r2SCAN0 gives LuTaN2O in P2_1/c a calculated band gap of 4.05 eV.

DFT (PBEsol) gives Li2ZnSiTe4 in I-4 a bulk modulus of 31 GPa.

PET-OMAD-S (machine-learned potential) predicts that Ti12AlSi5C6 in P-62m has an energy of formation of -0.87 eV/atom.

DFT (PBEsol) predicts that SrCd5Se6 (strontium cadmium selenide) in C2/m has a volume of 23.4 Å³/atom.

hybrid DFT (HSE06) predicts that YCo2Sb2 (yttrium cobalt antimonide) in I4/mmm has a density of states within about 0.2 eV of the Fermi level of 0.290 states/eV per atom, a spin polarisation near the Fermi level of -11.16 % and a largest spin moment on one atom of 1.125 μB.

Experimentally, unstrained Li3PO4 (Pnma) has an optical gap of 8.37 eV (single crystal, 78 K, optical absorption edge at K = 100 cm-1). GW (G₀W₀@PBEsol) predicts that β-lithium phosphate (-3% uniaxial deformation along [100]) has a calculated smallest direct gap of 9.027 eV.

r2SCAN+rVV10 predicts that ScSb3Se6 in R-3m (+0.5% biaxial strain parallel to (0001)) has an energy relative to the unstrained cell of 0.404 meV/atom and a mean in-plane stress, positive in tension of 0.520 GPa.

DFT (r2SCAN) predicts that α-nickel molybdate (+1.6% biaxial strain parallel to (001)) has a net moment of 0.33 μB/atom.

DFT (PBEsol) gives RbMgAgTe2 (rubidium magnesium silver telluride) in I-4m2 a shear modulus (Hill average) of 10.94 GPa, a Young's modulus (Hill average) of 28.41 GPa, an elastic constant C11 of 53.86 GPa, an elastic constant C12 of 9.07 GPa and an elastic constant C13 of 12.88 GPa.

hybrid DFT (HSE06) predicts that IrPd5Si3 (iridium palladium silicide) in I-4m2 has a bulk modulus of 190 GPa.

r2SCAN+rVV10 gives B3N2As in R32 an energy of formation of -0.58 eV/atom.

N12 predicts that intermetallic MnFe6 in C2/m (+3% axial strain along [010] at fixed cross-section) (remark: not the ground state; doubtful) has a density of states within about 0.2 eV of the Fermi level of 1.554 states/eV per atom, a spin polarisation near the Fermi level of 0.14 % and a largest spin moment on one atom of 1.283 μB.

revM06 gives C2H5NO2 in P2_1 (pressurized to 4 GPa) (remark: doubtful: it includes the strain energy of another functional's geometry) an enthalpy relative to the P31 structure of 1.23 meV/atom.

DFT (r2SCAN) predicts that CaMgF4 (calcium magnesium fluoride) in Cmcm has an energy of formation of -3.96 eV/atom.

WC predicts that CoPtO3 (cobalt platinum oxide) in Cmmm has a density of states within about 0.2 eV of the Fermi level of 0.527 states/eV per atom, a spin polarisation near the Fermi level of -81.35 % and a largest spin moment on one atom of 2.557 μB.

DFT (LDA) predicts that Hf4Ti2SiGe3 in Amm2 (+2.4% uniaxial deformation along [100]) has a density of states within about 0.2 eV of the Fermi level of 0.947 states/eV per atom.

hybrid DFT (HSE06) gives Zn5SeTe4 in I-4 an onset of strong absorption (10 per μm) of 3.315 eV, a reflectance at 589 nm of 23.35 %, a refractive index at 589 nm of 2.870, an extinction coefficient at 589 nm of 0.007, a refractive index at 193 nm of 1.740 and an extinction coefficient at 193 nm of 2.199.

hybrid DFT (HSE06) gives cubic perovskite TlNiF3 (+2% biaxial strain parallel to (110)) a volume of 14.3 Å³/atom.

PBEsol+DMFT predicts that epsilon-triiron nitride has a calculated band gap of 0.00 eV.

PET-MAD-S 1.6 (machine-learned potential) gives intermetallic HfPd9Ga2 in P4/mmm (remark: without LO-TO splitting) a top optical phonon of 212 cm-1.

DFT (r2SCAN) gives Ga2Al2PSb3 in C2 (fixed Ga2Al2AsSb3 cell) a bulk modulus of 54 GPa.

DFT (r2SCAN) gives In7AlSb8 (indium aluminum antimonide) in Pmm2 (-4.5% uniaxial deformation along [001]) (remark: doubtful: the cells may differ in a second way, such as a distortion that only some of them made, so their differences needn't come from the stated change) a lattice constant a of 5.951 Å, a lattice constant b of 5.952 Å, a density of 6.880 g/cm³, a mean distance to the nearest neighbour of 2.931 Å, a shortest distance from In to its first shell of neighbours of 2.954 Å and a longest distance from In to its first shell of neighbours of 3.923 Å.

DFT (PBEsol) gives BeMg6Te7 (beryllium magnesium telluride) in R3 an elastic Debye temperature of 197.7 K.

SG4 predicts that Cs2ScAlF4Cl4 in I4/mmm (remark: doubtful) has a mean electron mass of 5.61 m_e.